According to LDA, Hf3ZrS5Se3 (No. 6) (+1.5% uniaxial strain parallel to [100]) (remark: doubtful: the gap is so narrow that the bands may be inverted) has a directionally averaged hole effective mass (harmonic mean) of 0.328 m₀.

According to GFN1-xTB (tight binding), SnSi5Ge6 (C2) (remark: without LO-TO splitting) has a highest-frequency Γ mode without LO–TO splitting of 343 cm⁻¹.

According to PET-MAD-S 1.6 (machine-learned potential), InGa2Al2Sb5 (No. 160) has a cell volume per atom of 30.4 Å3/atom.

According to PBE, HfZrSn2Se8 (No. 5) ((010)-plane biaxial strain: -3%) has an average electron effective mass of 0.57 m₀.

At the optB88-vdW level, HfMo3N4 (P4/mmm) shows an electronic density of states near the Fermi level (within about 0.2 eV) of 0.661 states/eV per atom.

According to PBE, Li2TlAl (No. 225) has a bulk modulus of 34 GPa.

At the PBE level, TiSi3O8 (No. 10) shows an average electron effective mass of 1.09 m₀.

According to optB88-vdW, SnGe (F-43m) has a bulk modulus of 45 GPa.

At the rSCAN level, lacunar spinel Mo4AlS8 (No. 216) shows a net magnetic moment μ of 0.07 μ_B/atom.

In experiments on CeRhIn5 (P4/mmm), the ordered moment is 0.54 μB (for Ce, at 1.5 K, by neutron diffraction, on a single crystal). According to PBE, CeRhIn5 (No. 123) ((001)-plane biaxial strain: -1.2%) has an electronic density of states near the Fermi level (within about 0.2 eV) of 0.985 states/eV per atom, a spin polarization near the Fermi level of 48.33 %, a largest local spin magnetic moment μ_spin of 0.694 μ_B, an E(ε) − E(0) of 2.948 meV per atom and a direction-averaged in-plane stress σ_ip (positive for tension) of -1.551 GPa.

At the PBE level, TiWAl (No. 42) shows an electronic density of states near the Fermi level (within about 0.2 eV) of 0.836 states/eV per atom.

At the LAK level, Co2FeIn (Fm-3m) (on the lattice of Co2FeAl) shows a net magnetic moment μ of 1.32 μ_B/atom.

At the PET-MAD-S 1.6+D3(BJ) (machine-learned potential) level, Ge3Si3N8 (Pm) (+1% biaxial strain in the (100) plane) shows a cell volume per atom of 11.4 Å3/atom.

At the r2SCAN level, BaSrHfZrO6 (No. 47) (+0.5% uniaxial strain parallel to [001]) (remark: doubtful) shows a directionally averaged hole effective mass (harmonic mean) of 1.298 m₀.

At the MACE-MPA-0 (machine-learned potential) level, NaCl-type tin monophosphide (-4.5% uniaxial strain parallel to [001]) shows a cell volume per atom of 20.6 Å3/atom.

At the HSE06@PBE level, Mg3F2Br4 (No. 139) shows a computed band gap of 4.48 eV.

At the PBEsol level, Ca6As2Cl3Br3 (Pmmm) (-1.5% biaxial strain in the (001) plane) shows a unit-cell parameter a of 5.637 Å, a length of lattice vector b of 5.749 Å, a cell parameter along the c axis of 11.61 Å, a mass density of 3.250 g/cm3, a mean nearest-neighbour distance of 2.826 Å and a shortest bond length from Br to its first coordination sphere of 2.818 Å.

According to GW (G0W0@PBE), NaYF4 (R-3m) (on the lattice of NaInF4) has a computed lowest direct bandgap of 10.80 eV.

At the PET-MAD-S 1.6 (machine-learned potential) level, GaSr2VO6 (P4/mmm) shows a cell volume per atom of 11.5 Å3/atom.

At the PBEsol level, GdS (Fm-3m) (-3% biaxial strain in the (11-20) plane) shows an electronic density of states near the Fermi level (within about 0.4 eV) of 0.740 states/eV per atom, a largest local spin magnetic moment μ_spin of 6.726 μ_B, an E(ε) − E(0) of 23.28 meV per atom and a direction-averaged in-plane stress σ_ip (positive for tension) of -6.007 GPa.

At the PBEsol level, cubic SrTiO3 (Pm-3m) (at 4 GPa) (remark: doubtful) shows a directionally averaged hole effective mass (harmonic mean) of 1.097 m₀.

At the WC level, BaPbN2C2S2Cl2 (Pm) (-2.4% uniaxial strain along [010], other dimensions held) shows a computed band gap of 2.71 eV.

According to MACE-MPA-0 (machine-learned potential), Hf3Mo2WC3N3 (No. 157) ((0001)-plane biaxial strain: -1%) has an E(ε) − E(0) of 3.406 meV per atom and a direction-averaged in-plane stress σ_ip (positive for tension) of -4.928 GPa.

According to PBEsol, NiCdGa4Bi4 (No. 21) (P = 1.5 GPa) has a unit-cell parameter a of 6.454 Å, a length of lattice vector b of 11.55 Å, a cell parameter along the c axis of 6.257 Å, a mass density of 9.159 g/cm3, a mean nearest-neighbour distance of 2.690 Å and a shortest bond length from Ni to its first coordination sphere of 2.607 Å.

At the PBEsol level, zircon-type scandium phosphate (+1.5% uniaxial strain parallel to [110]) shows an E(ε) − E(0) of 0.657 meV per atom and an axial stress under uniaxial loading (tensile positive) of 1.669 GPa.

At the MACE-MPA-0+D3(BJ) (machine-learned potential) level, Bi5Sb3Se12 (No. 6) shows a heat of formation of -0.38 eV per atom.

According to PBEsol, Ti3Co3Ge2Si (No. 189) ((0001)-plane biaxial strain: -0.5%) has a cell volume per atom of 13.0 Å3/atom.

At the PBE level, PtPdSi2 (No. 31) ((001)-plane biaxial strain: -2%) shows an electronic density of states near the Fermi level (within about 0.2 eV) of 0.297 states/eV per atom, an E(ε) − E(0) of 8.793 meV per atom and a direction-averaged in-plane stress σ_ip (positive for tension) of -4.696 GPa.

As measured, EuAuIn4 (Cmcm) has a = 4.608, b = 17.045, c = 7.546 Å (296 K, diffraction, on the paper's own axes). At the PBE+U level, EuAuIn4 (No. 63) shows a unit-cell parameter a of 4.719 Å, a length of lattice vector b of 17.36 Å and a cell parameter along the c axis of 7.665 Å.

At the r2SCAN level, SrCuMnAs2 (No. 119) shows a computed band gap of 0.00 eV.

At the PBE level, ordered PdSe0.5Te0.5 (No. 187) (remark: without LO-TO splitting) shows a highest-frequency Γ mode without LO–TO splitting of 173 cm⁻¹.

Experiment gives AlSb (F-43m) a volume of 28.86 Å³/atom (diffraction). At the PBEsol level, AlSb (aluminum antimonide) (No. 71) shows a cell volume per atom of 22.4 Å3/atom.